Calculated properties

rhombohedral cesium lead trifluoride by PBEsol → volume 21.7 Å³ per atom [observed: volume 21.84 Å³/atom (diffraction)]